1. half-Heusler MgLiAs: DD-r2SCANH with spin-orbit coupling calculated bandgap 2.29 eV
2. IrOs3 (P63/mmc): r²SCAN calculated bandgap 0.00 eV; vs lab value: IrOs3 (phase not stated): band gap = 0 eV (a metal, no gap)
3. MgNb4C2 (P63/mmc): r²SCAN calculated bandgap 0.00 eV
4. Ba2CO4 (Pnma): HSE calculated bandgap 6.06 eV
5. GeSi3C4 (I-42m): DD-RSH-CAM with spin-orbit coupling calculated bandgap 2.51 eV
6. PbGa7O9F7 (P2): r2SCAN+rVV10 calculated bandgap 2.08 eV
7. PNF2 (Cmc21): DD-r2SCANH calculated bandgap 10.42 eV
8. Na2HfMoO6 (P21/c): HSE calculated bandgap 3.12 eV
9. Cu4AgI5 (I-4): HSE calculated bandgap 2.54 eV
10. Pr2SeS2 (I-42d): HSE06+D3 (remark: 4f levels left out) calculated bandgap 2.18 eV
11. Hf12Si13 (Pmmn): r²SCAN calculated bandgap 0.00 eV
12. Y3Sb5O12 (I-43m): HSE calculated bandgap 4.24 eV
13. RuKO3 (Pm-3m): r²SCAN calculated bandgap 0.27 eV
14. In2CdGeN4 (I-4): HSE calculated bandgap 1.02 eV
15. BiCsO3 (Fd-3m): HSE calculated bandgap 0.56 eV
16. lithium metaarsenate (R3c): HSE calculated bandgap 3.53 eV
17. Al4Tl8Si2Te3Se11 (P1): r2SCAN+rVV10 calculated bandgap 1.01 eV
18. La4O5Se (P-3m1): HSE calculated bandgap 3.48 eV
19. CaNi2O4 (Cmcm): r²SCAN calculated bandgap 0.00 eV
20. Ba31O31HBr (Cm): PBE0 calculated bandgap 4.20 eV
21. RbCdSF (P63mc): G0W0 with spin-orbit coupling calculated bandgap 3.70 eV
22. PtAsP (P213): HSE calculated bandgap 1.12 eV
23. Y4Ba3O9 (R3): r²SCAN calculated bandgap 4.25 eV; vs lab value: band gap = 5.59 eV (powder, diffuse reflectance)
24. AlYN2 (I-42d): r²SCAN calculated bandgap 3.30 eV
25. copper selenophosphate (P-43m): HSE calculated bandgap 0.00 eV; vs lab value: Cu3PSe4 (Pmn21): band gap = 1.35 eV (optical band gap)
26. Ti3Sn2W2O16 (Aea2): r2SCAN+rVV10 calculated bandgap 2.21 eV
27. AlCu6Ni7Ge2 (Pmmm): r²SCAN calculated bandgap 0.00 eV
28. Cs18Br19 (P2/m): HSE calculated bandgap 3.21 eV
29. diarsenic tritelluride (P21/c): r2SCAN+rVV10 calculated bandgap 0.75 eV; vs lab value: band gap = 1.0 eV
30. Al2TiTe4 (R3m): HSE (remark: without spin-orbit coupling) calculated bandgap 0.06 eV
31. Ga12TlAs13 (R3): DD-RSH-CAM with spin-orbit coupling calculated bandgap 1.12 eV
32. KC3H3O4N2·H2O (Pnnm): HSE calculated bandgap 4.85 eV